DFT results

TM gives a two-dimensional crystal of monoclinic ScSb5Se6Te3 in Cm, No. 8 (1 layer thick) a calculated minimum direct band gap of 1.069 eV. r2SCAN+D3(BJ) predicts that the (10-10) facet of trigonal strontium zinc oxide (SrZnO2) in P3121, No. 152 (d_slab = 16.3 Å) has a calculated minimum direct band gap of 2.545 eV. Experimentally, SrZnO2 (Pnma) has a band gap of 3.95 eV (nanostructure, optical absorption edge). mBEEF gives a two-dimensional crystal of orthorhombic ordered ZrS0.5Se1.5 in Pmn21, No. 31 (N = 4 layers) a calculated minimum direct band gap of 0.821 eV. HSE12+SOC predicts that the (010) facet of orthorhombic ZnCd2S2Te in Imm2, No. 44 (d_slab = 4.2 Å) has a calculated minimum direct band gap of 2.421 eV. HISS gives rhombohedral LuYO3 in R-3, No. 148 a calculated minimum direct band gap of 6.892 eV. DFT (PBEsol) predicts that a two-dimensional crystal of monoclinic SbSeO in C2, No. 5 (1 layer thick) has a calculated minimum direct band gap of 1.436 eV. HSEsol gives the (010) facet of monoclinic CdAg2GeSeTe3 in Cm, No. 8 (d_slab = 13.3 Å) a calculated minimum direct band gap of 1.057 eV. HSE06 hybrid DFT gives the (0001) facet of trigonal ThCs2I6 in P-3m1, No. 164 (d_slab = 20.5 Å) a calculated minimum direct band gap of 4.123 eV. HLE16 gives the (100) facet of orthorhombic ZnHg3CdTe5 in Imm2, No. 44 (d_slab = 9.1 Å) a calculated minimum direct band gap of 1.334 eV. HSE06 hybrid DFT predicts that a thin (010)-oriented layer of AlAg2F5 (about 14 Å thick, orientation given in the ordered crystal's axes, with hydrogen in place of the outermost fluorine) has a calculated minimum direct band gap of 2.986 eV. r2SCAN meta-GGA predicts that the (010) facet of triclinic LiC2HO2 in P-1, No. 2 (d_slab = 4.7 Å) has a calculated minimum direct band gap of 3.314 eV. optB88-vdW gives K2CuNbS4 in Fddd a calculated minimum direct band gap of 2.210 eV. HSE12s gives the (11-20) facet of trigonal ZrHf2SiC4 in P3m1, No. 156 (d_slab = 7.0 Å) a calculated minimum direct band gap of 1.563 eV. HSE06 hybrid DFT gives the (11-20) facet of trigonal ZnLiNaTe2 in P3m1, No. 156 (d_slab = 8.8 Å) a calculated minimum direct band gap of 2.698 eV. HSE06 hybrid DFT predicts that monoclinic TiSi3C4 in Cm, No. 8 has a calculated minimum direct band gap of 3.034 eV. DFT (PBEsol) gives the (100) surface of GaAl4Sb5 in I-4m2 (8.7 Å film) a calculated minimum direct band gap of 0.873 eV. When Al0.8Ga0.2Sb (alloy, F-43m) is measured, the band gap is 1.49 eV (300 K, cast ingot, p-type 8.6e17 to 2.8e18 cm-3, optical).